Calculated properties

1. RuNi3Si8 in P4/mmm: SevenNet-l3i5 (machine-learned potential) volume 13.8 Å³ per atom
2. cubic MgGdFe4 in F-43m, cubic: PET-OMat-S (machine-learned potential) (remark: not the ground state) lowest optical phonon at the zone centre (negative if imaginary) 128.7 cm⁻¹
3. MnP-type nickel monosilicide, under biaxial strain of -3% in the (010) plane: DFT-PBEsol lattice constant a 4.929 Å, lattice constant b 3.498 Å, lattice constant c 5.341 Å, density 6.259 g/cm³, mean distance to the nearest neighbour 2.256 Å, shortest distance from Ni to its first shell of neighbours 2.256 Å; vs measured: NiSi (Pnma): a = 5.182, b = 3.334, c = 5.619 Å (powder X-ray diffraction, on the paper's own axes); unstrained NiSi (orthorhombic, Pnma): density 5.92 g/cm³ (theoretical density)
4. Zn$_2$PCl in P3m1, under biaxial strain of -0.75% in the (0001) plane: PBE+D3(BJ) volume 21.8 Å³ per atom
5. Sr$_2$Ti$_2$P$_2$OF$_2$ in I4/mmm: SevenNet-0 (machine-learned potential) shear modulus (Hill average) 39.60 GPa, Young's modulus (Hill average) 102.8 GPa, elastic constant C11 205.3 GPa, elastic constant C12 63.27 GPa, elastic constant C13 51.13 GPa, elastic constant C33 90.18 GPa
6. CuGaBr4 in P2/m: r2SCAN+D3(BJ) formation energy -0.83 eV per atom
7. chalcopyrite CuGaSe2 in I-42d: PET-OMat-S+D3(BJ) (machine-learned potential) volume 21.7 Å³ per atom; vs measured: volume 21.76 Å³/atom (293 K, diffraction)
8. LaSc2FeO6 in R3: DFT-r2SCAN (remark: doubtful: it includes the strain energy of another functional's geometry) formation energy -3.23 eV per atom
9. TaVW$_2$S$_8$ in Pmm2: DFT (LDA) (remark: doubtful) formation energy -1.18 eV per atom
10. PdIr3Ge4 in Pm, on the lattice of PdNi3Ge4: DFT-PBE density of states within about 0.2 eV of the Fermi level 0.332 states/eV per atom
11. TlSe-type thallium indium ditelluride, under biaxial strain of +2% in the (110) plane: CHGNet 0.3.0 (machine-learned potential) volume 36.5 Å³ per atom; vs measured: unstrained TlInTe2 (I4/mcm): volume 32.38 Å³/atom (diffraction)
12. WSSe in R3m: DFT-PBE (remark: doubtful: it includes the strain energy of another functional's geometry) formation energy -0.68 eV per atom
13. zincblende beryllium selenide in F$\bar{4}$3m: DFT-PBEsol (remark: without LO-TO splitting) highest zone-center phonon 509 cm⁻¹; vs measured: BeSe (F-43m): highest zone-centre phonon 501 cm⁻¹ (film, Raman scattering)
14. Ti$_2$CrN$_3$ in P$\bar{3}$m1: SCAN magnetic moment 0.43 μB per atom
15. Zr2CoCu in Pm: DFT-PBEsol (remark: without LO-TO splitting) highest zone-center phonon 237 cm⁻¹
16. LaLuO$_3$ (lanthanum lutetium oxide) in Pnma, uniaxially strained by +1% along [001]: DFT-PBEsol volume 14.4 Å³ per atom
17. LiInCl$_2$ in P4/mmm: DFT-PBEsol electron effective mass 0.39 electron masses
18. CaSi$_2$ (calcium disilicide) in I4$_1$/amd: PBEsol+D3(BJ) formation energy -0.50 eV per atom; vs measured: CaSi2 (R-3m): formation enthalpy -151.04 kJ/mol
19. wurtzite cadmium telluride, biaxially strained by +1.6% in the (0001) plane, cell otherwise fixed: DFT-PBEsol mean distance to the nearest neighbour 2.829 Å, shortest distance from Cd to its first shell of neighbours 2.829 Å, longest distance from Cd to its first shell of neighbours 2.833 Å
20. H$_2$PbMoO$_6$ in R$\bar{3}$: DFT-PBE theoretical band gap 0.90 eV
21. In2PN in P-4m2: WC lowest optical phonon at the zone centre (negative if imaginary) 80.08 cm⁻¹
22. In$_2$MnGeTe$_5$ in P3m1: DFT-PBEsol (remark: doubtful: it includes the strain energy of another functional's geometry) formation energy -0.15 eV per atom
23. Cs2LiAsI6 in P4/mmm, +3% biaxial strain in the (001) plane: PW91 density of states within about 0.2 eV of the Fermi level 0.380 states/eV per atom
24. CaVF$_7$ in P2$_1$/m: PBE+U largest spin moment on one atom 0.000 μB